DFT results

Crystal, Symmetry, Case, lab value, Method, Remark, Theoretical band gap [eV]
Ba2Mg2CuAg, Imma, -, -, DFT (PBEsol), -, 0.00
CsCl-type RuAl, -, +3% shear strain between [001] and [110], "unstrained RuAl (Pm-3m): band gap 0 eV (metallic, no gap)", HSEsol, -, 0.00
Sc4InGaC2, P-6m2, -, -, HSE12s, -, 0.00
HfPdSi, P-6m2, -, -, r2SCAN meta-GGA, -, 0.00
Cs3PS3, R3m, +1.5% uniaxial strain along [1-100], -, TM, -, 2.43
Zr6RhNi, Pm-3, on the lattice of Nb6RhNi, -, HSE06 hybrid DFT, -, 0.00
TeO2, Fdd2, +2% biaxial strain in the (001) plane, "unstrained TeO2 (α, P41212): optical gap 3.75 eV", r2SCAN+rVV10, -, 3.23
Cs3RbPd2Te4, C2, -, -, DFT (PBEsol), -, 0.69
HfSi2Ge3N8, C2/m, -, -, HSE12s+SOC, -, 2.57
Pd8B3C, P422, -, -, MS0, -, 0.00
Fr2ZnF5, P4/mmm, -, -, r2SCAN meta-GGA, -, 0.00
TiS, P63/mmc, "-2.4% biaxial strain in the (10-10) plane, other dimensions held", -, HSE06 hybrid DFT, -, 0.00
Ba6HfO8, Fm-3m, -, -, r2SCAN meta-GGA, -, 2.82
ordered AlAs0.8Sb0.2, I-4, -, -, r2SCAN0, -, 2.82
Cu2Sb-type MnAlGe, -, +2% biaxial strain in the (110) plane, "unstrained MnAlGe (P4/nmm): band gap 0 eV (metallic, no gap)", DFT-LDA, -, 0.00
Na2ZrCl6, R-3, -, -, HISS+SOC, -, 5.70
Hf2TiSe3Te3, P3m1, at 2 GPa, -, WC, -, 0.00
V2B3, Cmcm, -, -, r2SCAN+D3(BJ), -, 0.00
CaNiSi2, R-3m, -, -, DFT-LDA, -, 0.00
MgZn3Ge4O12, C2, -, -, HSE06 hybrid DFT, -, 4.15
InAl2BP4, R3m, -, -, HSE06 hybrid DFT, -, 0.86
RbAgTe, P-6m2, on the lattice of CsAgTe, -, HSE06 hybrid DFT, -, 1.04
Rb3NbSeTe3, R3m, +1.2% biaxial strain in the (0001) plane, -, DFT-LDA, -, 1.13
Cd3SnTe4, R-3m, -, -, HSE06 hybrid DFT, -, 0.00
P2Se5, Fdd2, on the lattice of As2Se5, -, HSE06 hybrid DFT, -, 2.91
Fr2AgAsCl6, Fm-3m, +1.2% biaxial strain in the (001) plane, -, DD-RSH-CAM, -, 2.99
TiPtS3Se, P3m1, -, -, r2SCAN+D3(BJ), -, 0.00
AgGaSe2, P3m1, -, "AgGaSe2 (chalcopyrite, I-42d): band gap 1.8 eV (298 K)", HISS, -, 1.18
V2PtSi2, Immm, -, -, mBEEF, -, 0.00
Ca2La4Sn2AsN, I4/mmm, -, -, HSE06 hybrid DFT, -, 0.00
Ag4S3O3, P1, +2% biaxial strain in the (100) plane, -, evGW0@r2SCAN, doubtful, 0.47
ClBr, P21/c, -, -, r2SCAN+D3(BJ), -, 1.66